DFT results

Formula	Space group	Case	Theory	Electron work function [eV]	observed
LaRu2RhB2	Cmmm	(001) surface, ending in half a plane of LaB2 over Ru2Rh	r²SCAN	2.97	-
kesterite CZTSe	I$\bar{4}$, tetragonal	(001) facet, terminated by 2 Se, with CuZn beneath	r²SCAN	5.72	-
YRuO3	Pnma	(010) surface, ending in O over Ru	r²SCAN	5.08	-
antiperovskite Y$_3$InC	-	(111) facet, Y$_3$In-terminated, with C beneath	r²SCAN	3.74	-
MgHfPt$_6$	P4/mmm, tetragonal	(100) facet, terminated by 4 Pt, with MgHfPt$_2$ beneath	r²SCAN	5.22	-
AlNb4Te4Se4	F-43m	(111) surface, ending in Nb over 3 Se	r2SCAN+rVV10	3.91	-
La$_5$Pb$_3$	P6$_3$/mcm, hexagonal	(0001) facet, terminated by 2 La, with La$_3$Pb$_3$ beneath	r²SCAN	2.33	-
MnNb$_3$S$_6$	P6$_3$22, hexagonal	(10$\bar{1}$1) facet, S-terminated, with S, Nb, S and Mn beneath	r²SCAN	4.84	-
PdPtAgZn	P4mm, tetragonal	(001) facet, Pt-terminated, with Zn beneath	r²SCAN	5.46	-
La6NiGa2	P-62m	(0001) surface, ending in La3Ga2 over La3Ni	r²SCAN	2.65	-
Ni$_5$Zn$_2$Al	I4/mmm, tetragonal	(001) facet, terminated by a half layer of Zn, with 2 Ni beneath	r²SCAN	4.22	-
C15 ThRu$_2$	-	(111) facet, Th-terminated, with 3 Ru beneath	r²SCAN	2.28	-
α-Sn	Fd-3m	(100) surface, ending in Sn over Sn	r²SCAN	4.36	Sn (I41/amd): work function = 4.4 eV ((100) face)
La4Os6O19	I23	(211) surface, ending in O over O, Os, Os (out of OsO) and 3 O	r²SCAN	5.15	-
LaV$_2$Al$_{20}$	Fd$\bar{3}$m, cubic	(111) facet, La-terminated, with 3 Al beneath	r²SCAN	3.45	-
CaSi$_3$	I4/mmm, tetragonal	(001) facet, terminated by 2 Ca, with Ca beneath	r²SCAN	2.48	-
Nb$_6$MoMn	I4/mmm, tetragonal	(101) facet, Nb-terminated, with Nb and Mn beneath	r²SCAN	3.72	-
1T-niobium diselenide	-	(0001) facet, Se-terminated, with Nb beneath	r2SCAN+rVV10	5.11	NbSe2 (P63/mmc): work function = 5.9 eV
Sr$_3$CrTi$_2$O$_9$	P$\bar{3}$m1, trigonal	(10$\bar{1}$0) facet, terminated by a half layer of O, with SrTiO beneath	r²SCAN	5.67	-
Sc2NiIrAl4	Amm2	(102) surface, ending in half a plane of Sc over Sc and Al	r²SCAN	3.26	-
Cu$_6$MgO$_8$	Fm$\bar{3}$m, cubic	(331) facet, O-terminated, with 3 Cu beneath	r²SCAN	5.45	-
MnFeAl2	Pmmm	(010) surface, ending in half a plane of Al over MnFe	r²SCAN	4.16	-
Ru$_2$VGa	Fm$\bar{3}$m, cubic	(110) facet, Ru$_2$VGa-terminated, with Ru$_2$VGa beneath	r²SCAN	4.66	-
TmPdGa$_2$	Cmcm, orthorhombic	(001) facet, Ga-terminated, with TmPd beneath	r²SCAN	4.09	-
Ca$_2$Ni$_3$	Cmce, orthorhombic	(010) facet, Ca-terminated, with Ni beneath	r²SCAN	2.70	-
NbW$_5$	Cmmm, orthorhombic	(010) facet, terminated by 2 W, with 2 W beneath	r²SCAN	4.08	-
SrNi3Ge2	P63/mmc	(10-11) surface, ending in Ni over SrNi (out of SrNiGe) and Ge	r²SCAN	3.23	-
Ba$_2$Zn$_2$Bi$_2$O	P6$_3$/mmc, hexagonal	(10$\bar{1}$0) facet, terminated by Ba (out of 4 Ba), with Zn$_2$O (out of Zn$_2$Bi$_2$O), 2 Bi (out of Zn$_2$Bi$_2$O), 3 Ba (out of 4 Ba) and Zn$_2$Bi$_2$O beneath	r2SCAN+rVV10	2.20	-
ZrMnSi$_2$	Immm, orthorhombic	(001) facet, Mn$_2$Si$_4$-terminated, with 2 Zr beneath	r²SCAN	4.53	-
Sc$_5$Ag$_4$In	P4/mmm, tetragonal	(001) facet, Sc-terminated, with Ag, Sc, Ag, Sc and Ag beneath	r²SCAN	3.35	-
BaMg$_2$PtAg	I4mm, tetragonal	(110) facet, terminated by a half layer of Mg, with BaPtAg beneath	r²SCAN	3.18	-
YFe4P12	Im-3	(211) surface, ending in P over P and P	r²SCAN	5.12	-